DFT results

InGa3Al2N6 (P-4m2), -2.25% biaxial strain in the (110) plane, other dimensions held by HSE06@PBE → calculated direct gap E_g,dir 2.732 eV
PdSeS (Pca2_1, #29), under biaxial strain of -0.75% in the (001) plane by rVV10 → lattice parameter a 7.533 Å, b-axis length 5.809 Å, unit cell dimension c 5.777 Å, ρ 5.714 g/cc, average nearest-neighbor distance 2.316 Å, minimum distance from Pd to its nearest neighbors 2.379 Å
MgZn3Te4 (I-42m) by PET-MAD-S 1.6 (machine-learned potential) → V/N 29.7 Å³/atom
WAg (Cmmm, #65) by PW91+SOC (remark: doubtful: it relaxed to a cell whose proportions differ from the given one's by over 8%) → V/N 16.8 Å³/atom
VN (P6_3/mmc, #194), (0001)-plane biaxial strain: +1%, cell clamped out of plane by GFN1-xTB (tight binding) → total energy per atom referenced to zero strain 3.242 meV atom⁻¹, mean biaxial stress (tension positive) 3.385 GPa
TaNbS5 (I4mm, #107) by DFT-PBE → N(E) within ~0.2 eV of E_F 0.448 states/eV per atom
AuAlTeSe (Pmm2, #25) by PET-OMat-S+D3(BJ) (machine-learned potential) → V/N 23.8 Å³/atom
HgS (P3_121, #152), at 4 GPa by optB88-vdW → V/N 20.7 Å³/atom; vs experiment: HgS (P3221) at ambient pressure: volume 23.55 Å³/atom (diffraction)
NbMoSe3Te (P3m1, #156) by PBE+D3(BJ) → N(E) within ~0.4 eV of E_F 0.430 states/eV per atom, spin polarization around the Fermi energy -3.23 %, largest local spin magnetic moment μ_spin 0.262 Bohr magnetons
ZrW3Si4 (Pmm2, #25) by SCAN → N(E) within ~0.2 eV of E_F 0.400 states/eV per atom
GeBi2S2Te2 (I-4m2, #119) by DFT-PBEsol → V/N 27.1 Å³/atom
V2STe2 (P-6m2, #187), AFM stacking of FM (0001) layers by DFT-PBEsol → V/N 21.3 Å³/atom
Cd2HgTe3 (Imm2) by PBEsol+D3(BJ) → V/N 33.1 Å³/atom
GaP, under biaxial strain of +2% in the (110) plane by DFT (LDA) → directional harmonic mean hole mass ⟨1/m_h*⟩⁻¹ 0.188 m₀, total energy per atom referenced to zero strain 9.418 meV atom⁻¹, mean biaxial stress (tension positive) 3.732 GPa; vs experiment: unstrained GaP (zincblende, F-43m): hole mass 0.5 m_e (300 K)
AlIn3P4 (P-43m, #215) by DFT-PBEsol → conduction-band effective mass 0.09 m₀
AlBN2 (R3m, #160) by HSE06@PBE → calculated direct gap E_g,dir 5.377 eV
AuPb4 (Ccce, #68), Aea2 (Aba2) before optimization by MS2 → N(E) within ~0.2 eV of E_F 0.477 states/eV per atom, energy relative to the Ccce phase 0.000 meV atom⁻¹
AlGa2N3 (Fmm2) by rVV10 (remark: doubtful: it relaxed to a cell whose proportions differ from the given one's by over 8%) → V/N 13.9 Å³/atom
Sn5CdO6 (Pmm2, #25), under biaxial strain of +0.5% in the (001) plane by DFT (LDA) (remark: doubtful) → N(E) within ~0.4 eV of E_F 0.129 states/eV per atom
PbHgSe2, 2D sheet, under an in-plane biaxial strain of +0.75% by WC → calculated band gap 0.27 eV
Na3VAs2 (Ibam, #72) by DFT-PBE → V/N 23.6 Å³/atom
γ-Ge3N4 (Fd-3m) by DFT-PBEsol (remark: doubtful: it includes the strain energy of another functional's geometry) → energy relative to the P63/m phase 20.30 meV atom⁻¹
PdNi3Ge2Si2 (Pm, #6) by DFT-PBE → V/N 13.7 Å³/atom
InGaZnO4 (R3m, #160) by DFT-PBE (remark: doubtful: it includes the strain energy of another functional's geometry) → formation energy -1.64 eV/atom
CuZn4O5 (Imm2, #44) by MACE-MPA-0 (machine-learned potential) → formation energy -1.34 eV/atom
SnGeS2 (Pmc21) by PBE+rVV10L → directional harmonic mean hole mass ⟨1/m_h*⟩⁻¹ 0.782 m₀
W2MoReS8 (P-6m2, #187), at 2 GPa by r2SCAN+D3(BJ) → volumetric strain -3.716 %
Ni5Au2 (C2/m, #12), under biaxial strain of -3% in the (001) plane by EAM (force field) → total energy per atom referenced to zero strain 12.19 meV atom⁻¹, mean biaxial stress (tension positive) -5.479 GPa
HfZrTiN3 (P3m1, #156), uniaxially strained by -1% along [0001] by DFT-PBEsol → average lateral strain 0.311 %
WS2, sheet, -0.75% uniaxial strain in its plane, at right angles to a shortest lattice vector by DFT-PBE → resulting in-plane strain in the transverse direction 0.123 %
Li2AlPTe (P4/mmm) by revPBE+SOC → N(E) within ~0.2 eV of E_F 0.210 states/eV per atom
Ag by DFT-PBEsol → V/N 16.6 Å³/atom; vs experiment: volume 17.06 Å³/atom (diffraction)